{"formula": "SnSSe", "case": "2D slab", "xc": "HSE06@PBE", "remark": "doubtful", "electron affinity [eV]": 5.18}
{"formula": "ReWSe4", "sg": "P-6m2", "xc": "r2SCAN+rVV10", "remark": "doubtful: it includes the strain energy of another functional's geometry", "formation energy [eV per atom]": -0.36}
{"formula": "Nb2Se8I", "sg": "I422", "xc": "PET-OMat-S (machine-learned potential)", "elastic constant C44 [GPa]": 1.63, "Poisson's ratio (Hill average)": 0.330}
{"formula": "MnCu7As4", "sg": "Amm2", "xc": "SevenNet-l3i5 (machine-learned potential)", "formation energy [eV per atom]": 0.00}
{"formula": "Cd2Hg2S3Se", "sg": "R3m", "xc": "PBE", "formation energy [eV per atom]": -0.40}
{"formula": "zinc-blende ZnS", "sg": "F-43m", "case": "+2% biaxial strain in the (111) plane", "xc": "PET-OMAD-S+D3(BJ) (machine-learned potential)", "volume [Å³ per atom]": 19.2, "lab value": "unstrained ZnS (F-43m): volume 19.84 Å³/atom (diffraction)"}
{"formula": "ZrTiO4", "sg": "Cmmm", "case": "+4.5% shear strain between [100] and [010]", "xc": "rigid-ion Morse (force field)", "lowest optical phonon at the zone centre (negative if imaginary) [cm⁻¹]": 182.1}
{"formula": "Ga2AsSb", "sg": "P3m1", "xc": "PET-MAD-S 1.6 (machine-learned potential)", "remark": "without LO-TO splitting", "highest zone-center phonon frequency [cm⁻¹]": 253}
{"formula": "NbBiSe4", "sg": "Cmmm", "xc": "PBEsol", "remark": "doubtful", "density of states within about 0.2 eV of the Fermi level [states/eV per atom]": 0.275}
{"formula": "NbRuO4", "sg": "Cmmm", "case": "+0.8% strain applied along the [100] axis", "xc": "PBE", "net magnetic moment [μB per atom]": 0.17}
{"formula": "SnGeO4", "sg": "Cmmm", "case": "+3% uniaxial strain along [001], other dimensions held", "xc": "HSE06@PBE", "calculated band gap [eV]": 1.90}
{"formula": "Sn4S5Se3", "case": "sheet, -0.5% uniaxial strain in its plane, at right angles to a shortest lattice vector", "xc": "LDA", "mean distance to the nearest neighbour [Å]": 2.580, "height between the outermost atoms [Å]": 3.065, "shortest distance from Sn to its first shell of neighbours [Å]": 2.547, "longest distance from Sn to its first shell of neighbours [Å]": 2.663, "transverse strain in the plane [%]": 0.127}
{"formula": "TiSiO4", "sg": "Cmmm", "case": "at 5 GPa", "xc": "rigid-ion Morse (force field)", "shear modulus (Hill average) [GPa]": 141.6, "Young's modulus (Hill average) [GPa]": 365.5}
{"formula": "AlScLa2O6", "sg": "Pm", "xc": "PET-OMat-S (machine-learned potential)", "volume [Å³ per atom]": 15.5}
{"formula": "Al6Pt6W", "sg": "Cm", "xc": "PBEsol", "lattice constant a [Å]": 10.38, "lattice constant b [Å]": 7.699, "lattice constant c [Å]": 6.365, "density [g/cm³]": 12.19, "mean distance to the nearest neighbour [Å]": 2.519, "β of the conventional cell [°]": 125.7}
{"formula": "Fe5Mn", "sg": "P2/m", "case": "biaxially strained by +1% in the (010) plane", "xc": "MEAM (force field)", "volume [Å³ per atom]": 12.0}
{"formula": "SnWO5", "sg": "Pm", "case": "+3% shear strain between [001] and [010]", "xc": "PET-OMAD-S+D3(BJ) (machine-learned potential)", "shear stress [GPa]": 1.315}
{"formula": "VS", "sg": "Cmcm", "xc": "RPBE", "remark": "doubtful: a missing or small moment may come from starting with too little spin, or none", "formation energy [eV per atom]": -0.84, "lab value": "VS (phase not stated): formation enthalpy -45 kcal/mol (298 K)"}
{"formula": "Li2K4AsP", "sg": "Amm2", "case": "biaxially strained by -3% in the (001) plane", "xc": "PBE", "mean in-plane stress, positive in tension [GPa]": -1.195}
{"formula": "ZrO2", "sg": "P42/nmc", "case": "biaxially strained by +3% in the (110) plane, cell otherwise fixed", "xc": "PET-OMat-S (machine-learned potential)", "energy relative to the unstrained cell [meV/atom]": 22.99, "mean in-plane stress, positive in tension [GPa]": 9.684}
{"formula": "ordered Cd0.75Zn0.25S", "sg": "Cmmm", "xc": "r2SCAN", "calculated band gap [eV]": 0.72}
{"formula": "ordered W0.25Mo0.75S2", "sg": "P-6m2", "case": "+1.5% strain along [11-20], no Poisson relaxation", "xc": "GFN1-xTB (tight binding)", "mean electron effective mass [electron masses]": 0.84}
{"formula": "Al2Ta3C3Si2", "sg": "R3m", "xc": "PET-OMAD-S (machine-learned potential)", "elastic constant C44 [GPa]": 85.98, "Poisson's ratio (Hill average)": 0.271, "longitudinal speed of sound in a polycrystal [km/s]": 5.830, "transverse speed of sound in a polycrystal [km/s]": 3.269, "elastic Debye temperature [K]": 464.2}
{"formula": "Cr2YLaO6", "sg": "P4/mmm", "xc": "SevenNet-0 (machine-learned potential)", "remark": "not the ground state", "elastic constant C44 [GPa]": 50.53}
{"formula": "InGaPBi", "sg": "P3m1", "xc": "r2SCAN+D3(BJ)", "mean Fermi velocity [10⁵ m/s]": 3.573}
{"formula": "MoNb3S8", "sg": "R3m", "xc": "GFN1-xTB (tight binding)", "density of states within about 0.4 eV of the Fermi level [states/eV per atom]": 0.721}
{"formula": "GaInPAs", "sg": "R3m", "xc": "PBEsol", "density [g/cm³]": 5.019, "mean distance to the nearest neighbour [Å]": 2.427, "lattice constant a [Å]": 4.080, "lattice constant c [Å]": 19.99, "mean distance from the Ga site to its 4 nearest neighbours [Å]": 2.451}
{"formula": "SnSiGeO6", "sg": "P1", "case": "biaxially strained by +2.4% in the (010) plane", "xc": "rigid-ion Morse (force field)", "volume [Å³ per atom]": 16.9}
{"formula": "Ga2Sb2PAs3", "sg": "Cm", "xc": "r2SCAN+D3(BJ)", "remark": "doubtful: it includes the strain energy of another functional's geometry", "formation energy [eV per atom]": -0.11}
{"formula": "In5P2As3", "sg": "R3m", "xc": "HSEsol", "calculated smallest direct gap [eV]": 0.630, "lab value": "In5P2As3 (alloy, F-43m): band gap 0.79 eV (film, 77 K, photoluminescence)"}
{"formula": "Ru3TaO8", "sg": "Cmmm", "xc": "PBEsol", "density of states within about 0.4 eV of the Fermi level [states/eV per atom]": 0.572}
{"formula": "VNb5Ta2N8", "sg": "P3m1", "xc": "PET-MAD-S 1.6 (machine-learned potential)", "volume [Å³ per atom]": 12.7}